1. γ-CuBr (space group F-43m), at 1 GPa: r2SCAN cell volume per atom 22 Å3/atom; vs expt.: CuBr (F-43m) at ambient pressure: volume 23.09 Å³/atom (diffraction)
2. orthorhombic IrRh2Al4 (space group #65): rev-vdW-DF2 cell volume per atom 15 Å3/atom
3. orthorhombic Cu2SiS3 (space group #36): r2SCAN cell volume per atom 17 Å3/atom
4. monoclinic PdNb2S4Se2 (space group #12): r2SCAN+D3(BJ) cell volume per atom 20 Å3/atom